When HfNbRe2 (No. 12) (in the unit cell of TaNbRe2) is calculated with PBE, the mean density of states in a window of roughly ±0.2 eV centred on EF is 0.525 states/eV per atom and the average Fermi velocity is 6.054 10⁵ m/s.

We ran HSEsol on Sn2Ge5Si (No. 156) and found that its theoretical band gap is 0.0 eV.

When Ti3Se5Te (P3m1) (on the lattice of Hf3Se5Te) is calculated with r²SCAN+rVV10 (remark: doubtful), the mean density of states in a window of roughly ±0.2 eV centred on EF is 0.158 states/eV per atom.

When AuVO2 (R-3m) (+1.5% uniaxial strain along [0001]) is calculated with PBE+D3(BJ), the mean density of states in a window of roughly ±0.2 eV centred on EF is 0.398 states/eV per atom, the average Fermi velocity is 3.112 10⁵ m/s, the spin polarization P close to the Fermi level is 75.40 %, the largest local spin magnetic moment μ_spin is 0.968 μ_B, the strain energy Es is 0.211 meV/atom and the longitudinal stress in uniaxial tension (+) or compression (−) is 0.664 GPa.

We ran PBE on Pt2CoNiSi4 (No. 6) and found that its atomic volume is 14 Å^3/atom.

We ran PET-OMat-S (machine-learned potential) on TaAs2 (P6222) and found that its atomic volume is 17 Å^3/atom.

When Al3BP2As2 (No. 25) is calculated with HSE06, the theoretical direct gap Eg,dir is 1.413 eV.

When Ga2TeSe (No. 164) (-1.5% uniaxial strain parallel to [1-100]) is calculated with PBE0, the theoretical direct gap Eg,dir is 1.927 eV. In experiments on GaTe0.5Se0.5 (alloy, monoclinic, C2/m), the band gap is 1.8 eV (nanostructure, photoluminescence).

We ran vdW-DF2 on Ru4GeSi3 (No. 146) ((0001)-plane biaxial strain: -4.5%) and found that its theoretical band gap is 0.0 eV.

When PtNi5Al2 (No. 166) is calculated with PBEsol, the atomic volume is 12 Å^3/atom.

We ran r2SCAN on AlSb (P4/mmm) and found that its theoretical band gap is 0.0 eV. Measurements on AlSb (F-43m) find a band gap of 1.6 eV (300 K).

When K3Cu3As2 (No. 166) ((0001)-plane biaxial strain: +3%) is calculated with PBEsol, the theoretical band gap is 1.2 eV.

We ran GFN1-xTB (tight binding) on B3P2As (No. 36) and found that its lowest optical phonon frequency at Γ (imaginary shown as negative) is 127.2 cm^-1.

We ran PBE+D3 on Bi4SeS (No. 164) (remark: doubtful: it includes the strain energy of another functional's geometry) and found that its formation enthalpy is -0.2 eV per atom.

When Pt4SiGe3 (No. 6) is calculated with MACE-MPA-0 (machine-learned potential), the bulk modulus is 155 GPa.

When calcium orthostannate (Ca2SnO4) (No. 55) (in the unit cell of Ca2PbO4) is calculated with r2SCAN, the electron effective mass is 0.37 m₀.